Computed values

Task: estimate the DFT (PBE) result for a neutral interstitial H atom in ordered Ga0.5Al1.5O3 (space group R3, #146) (periodic cell with 40 atoms).
Answer: largest shift of a host atom 0.235 Å

Q: What does DFT (r2SCAN) give for PbZrO3 (space group P4mm)?
A: The volume is 14.6 Å³/atom.
Experiment gives PbZrO3 (Pbam) a volume of 14.25 Å³/atom (300 K, diffraction).

Q: What does PET-OMAD-S (machine-learned potential) give for L12 Au3Ni?
A: The volume is 15.3 Å³/atom.

Q: What does PET-OMat-S (machine-learned potential) give for Ga-site Cd in yttrium scandium gallium nitride (YSc2Ga2N5) (space group R-3m, #166) (1 in every 6 substituted)?
A: The substitution energy is 2.07 eV.

Task: estimate the r2SCAN+D3(BJ)-ATM result for an ultrathin sheet of ordered SnSe1.25S0.75 (space group Cm, #8) (2L) (remark: doubtful).
Answer: ionization energy 6.36 eV

Q: What does HSE06@PBE give for zinc-blende gallium(III) phosphide(110) (3.8-Å-thick slab)?
A: The calculated band gap is 2.56 eV.
In experiments on bulk GaP (zincblende, F-43m), the band gap is 2.3 eV (300 K).

Task: estimate the DFT (PBEsol) result for ordered Cs0.25K0.25Na0.5 (space group P4/mmm, #123).
Answer: density 1.535 g/cm³, mean distance to the nearest neighbour 4.148 Å, lattice constant a 4.878 Å, lattice constant c 9.907 Å, mean distance from K to its 8 nearest neighbours 4.039 Å and mean distance from Na to its 8 nearest neighbours 4.223 Å

Task: estimate the optB88-vdW result for the (001) facet of tin germanide (Sn4Ge3) (space group C2/m, #12) (18.4-Å-thick slab) (remark: doubtful: it includes the strain energy of another functional's geometry).
Answer: surface energy 0.34 J/m2

Task: estimate the PBE+D3(BJ) result for an ultrathin sheet of ordered Bi2S1.5Te1.5 (space group C2/m, #12) (number of layers: 1).
Answer: mean distance to the nearest neighbour 2.852 Å, height between the outermost atoms 7.853 Å, lattice constant a 4.165 Å and lattice constant b 7.125 Å

Task: estimate the DFT (PBEsol) result for the (10-10) surface of CoNi2Si6 (space group P-3m1) (6.6 Å film).
Answer: work function 4.88 eV

Q: What does rev-vdW-DF2 give for CuSnS2 (space group P4mm)?
A: The lattice constant a is 4.660 Å, the lattice constant c is 3.714 Å, the density is 5.073 g/cm³, the mean distance to the nearest neighbour is 2.448 Å and the mean spacing of the layers is 3.714 Å.

Task: estimate the vdW-DF-cx result for cobalt nickel silicide (Co4NiSi10) (space group C2/m, #12).
Answer: density of states within about 0.4 eV of the Fermi level 0.291 states/eV per atom

Q: What does DFT (PBE) give for a neutral Ag vacancy (next to 8 Ag and 4 In) in Ag6InSn (space group P4/mmm) (32-atom cell, from the pure elements)?
A: The formation energy is 0.60 eV.

Q: What does SevenNet-0 (machine-learned potential) give for ordered Mg0.25Zn0.75O(010) (space group Cm, #8) (6.5-Å-thick slab)?
A: The surface energy is 1.00 J/m2.

Q: What does DFT (PBE) give for strontium tantalum titanium oxide (Sr2TaTiO6) (space group Fm-3m, #225)?
A: The formation energy is -3.03 eV/atom.

Q: What does PET-MAD-S 1.6 (machine-learned potential) give for the (10-10) facet of tantalum niobium carbide (Ta2NbC3) (space group P-3m1, #164) (5.5-Å-thick slab)?
A: The surface energy is 3.60 J/m2.